First-principles data

According to PBE, Ir₆YLuB₃C [P6̄m2, No. 187] has a theoretical bandgap of 0.0 eV.
According to PBE, trigonal HfSeTe [P$\bar{3}$m1, trigonal] has a theoretical bandgap of 0.0 eV.
At the LDA level, trigonal Ca$_{2}$NH(11$\bar{2}$0) surface [P$\bar{3}$m1, trigonal] (10.4-Å-thick slab) shows a theoretical bandgap of 0.9 eV.
At the PBE0@PBE level, a (110) surface slab of InSb (~11 Å thick, outermost Sb replaced by Bi) shows a theoretical bandgap of 1.7 eV.
At the GW (G0W0@PBE) level, monoclinic MoSeS [Pm, monoclinic] shows a theoretical bandgap of 1.2 eV. Experiment gives MoSeS (Janus 1H monolayer, P3m1) an optical gap of 1.75 eV (monolayer, 77 K, photoluminescence).
According to r2SCAN, a (010) surface slab of KO$_{3}$Cl (≈8-Å-thick layer) has a theoretical bandgap of 5.6 eV.
According to PBE0@PBE, cubic Ba$_{2}$ZrSnO$_{6}$ [Fm$\bar{3}$m, cubic] has a theoretical bandgap of 6.7 eV. In experiments on BaZr0.5Sn0.5O3 (alloy, Pm-3m), the band gap is 4.2 eV (UV-vis diffuse reflectance at room temperature).
At the HSE06 level, monoclinic In$_{3}$GaSb$_{2}$N$_{2}$ [Pm, monoclinic] shows a theoretical bandgap of 0.0 eV.
According to HSE06@PBE, ZnCd3S3Se [Cm] has a theoretical bandgap of 2.0 eV.
At the PBE level, C15 ZrZn2 [Fd-3m] shows a theoretical bandgap of 0.0 eV. Experimentally, it has a band gap of 0 eV (cubic Laves, MgCu2 type, a metal, no gap).
According to B3LYP, orthorhombic Sc$_{5}$In$_{3}$N$_{8}$ [Cmm2, orthorhombic] has a theoretical bandgap of 3.0 eV.
At the PBE level, orthorhombic ScCoSi(010) surface [Pnma, orthorhombic] (4.0-Å-thick slab) shows a theoretical bandgap of 0.0 eV.
At the PBE level, orthorhombic Cs$_{2}$CoS$_{2}$ [Ibam, orthorhombic] shows a theoretical bandgap of 0.0 eV.
According to PBEsol, the (110) surface of TiZrCN [P4/mmm] (11.2 Å film) has a theoretical bandgap of 0.0 eV.
According to HSE06@PBE, alpha-GeSe [Pnma, orthorhombic] has a theoretical bandgap of 1.1 eV. Experiment gives it a band gap of 1.16 eV (orthorhombic).
According to r2SCAN, PbSrHf2O6 [P4/mmm] has a theoretical bandgap of 3.7 eV.
According to HSE06@PBE, orthorhombic SnGeSe$_{2}$ [Pmc2$_{1}$, orthorhombic] has a theoretical bandgap of 1.1 eV.
According to PBE, trigonal YLuO$_{3}$(11$\bar{2}$0) surface [P3m1, trigonal] (3.6-Å-thick slab) has a theoretical bandgap of 2.7 eV.
According to HSE06@PBE, a 2D sheet of tetragonal AuBr [P4$_{2}$/ncm, tetragonal] (5L) has a theoretical bandgap of 2.4 eV.
According to HSE06@PBE, trigonal ZrMo$_{2}$O$_{8}$ [P$\bar{3}$m1, trigonal] has a theoretical bandgap of 5.0 eV.
According to HSE06@PBE, the (11-20) surface of CdZn2Se3 [P3m1] (8.1 Å film) has a theoretical bandgap of 2.7 eV.
At the PBEsol level, monoclinic Al$_{4}$P$_{2}$SbAs [Pm, monoclinic] shows a theoretical bandgap of 0.5 eV.
At the PBEsol level, a 2D sheet of WMo$_{2}$S$_{3}$Se$_{3}$ shows a theoretical bandgap of 1.7 eV.
At the HSE06 level, a 2D sheet of hexagonal MoSeTe [P6$_{3}$mc, hexagonal] (2L) shows a theoretical bandgap of 1.2 eV.